Simulation summary

H4SnN2F2 [C2/m], two-dimensional structure, N = 2 layers / r2SCAN+D3(BJ) / E_vac − E_VBM 6.20 eV
SiO2 [I41/amd], (100) surface, slab thickness = 3.5 Å / HSE06@PBE / E_vac − E_VBM 9.47 eV; vs expt.: SiO2 (amorphous): ionisation energy = 9.4 eV
LaErO3 [P3m1], (11-20) surface, slab thickness = 3.8 Å / PBE / E_vac − E_VBM 4.04 eV
cuprite (Cu2O), (111) surface, slab thickness = 7.3 Å / PBEsol+U / E_vac − E_VBM 5.35 eV; vs expt.: ionisation energy = 5.62 eV (cuprite, simple cubic, (111) face, 300 K, photoemission with 6 eV laser light)
MgCdSSe [R3m], (11-20) surface, slab thickness = 6.2 Å / WC / E_vac − E_VBM 5.99 eV
In2AlAs3 [Cc], (010) surface, slab thickness = 19.2 Å / PBE / E_vac − E_VBM 4.99 eV
MoWS4 [C2/m], two-dimensional structure, 1-layer slab / vdW-DF-C09 / E_vac − E_VBM 5.91 eV
InGaN2 [Cm], (010) surface, slab thickness = 5.0 Å / SCAN / E_vac − E_VBM 5.57 eV